According to DD-r2SCANH, Li3N in Pm-3m has a calculated E_g (direct) of 3.155 eV.
According to DFT-r2SCAN, lithium hexahydridoplatinate(IV) (Li₂PtH₆) in Fm3̄m, #225 ((001) biaxial strain, ε = +2.4%) has a volume of 8.6 Å3/atom.
According to vdW-DF-C09, Pt2Mo-type MoNi₂ has a density of states within about 0.2 eV of the Fermi energy of 0.720 states/eV per atom and a ⟨v_F⟩ of 3.818 10⁵ m/s.
At the DFT-PBEsol level, Na₃Ir₃SeS₅ in Cm, #8 shows a volume of 18.0 Å3/atom.
According to PET-OMat-S (machine-learned potential), Zr₆ZnSn in Pm3̄, #200 has a longitudinal wave speed c_L in a polycrystal of 4.718 km/s, a transverse wave speed c_T in a polycrystalline solid of 2.590 km/s and a Θ_D (elastic) of 308.6 K.
At the DFT-PBEsol level, CsRbO in F4̄3m, #216 shows a K_0 of 26 GPa.
According to DFT-HSE06, C15 TaV2 in Fd-3m (-1% uniaxial strain along [110]) has a calculated energy band gap of 0.00 eV. Experimentally, unstrained TaV2 (C-15, Fd-3m) has a band gap of 0 eV (a metal, no gap).
At the DFT-PBEsol level, CoCu₅ in P4/mmm, #123 (uniaxial strain ε = +1.5% along [001]) shows a volume of 11.2 Å3/atom.
According to DFT-HSE06, Cd₅Se₃Te₂ in R3m, #160 (uniaxial strain ε = +1.5% along [0001]) has a mean strain normal to the load axis of -0.430 %.
According to DFT (LDA), VCoSi in F4̄3m, #216 has a volume of 12.5 Å3/atom. Experiment gives VCoSi (Pnma) a volume of 12.23 Å³/atom (293 K, diffraction).
According to DFT-HSE06, Hf₃MoSi₂ in Cmmm, #65 (remark: without LO-TO splitting) has a highest optical phonon frequency at Γ of 339 1/cm.
According to MACE-MPA-0 (machine-learned potential), Sr2TiSnO6 in C2/m has a formation energy from the elements of -2.84 eV per atom.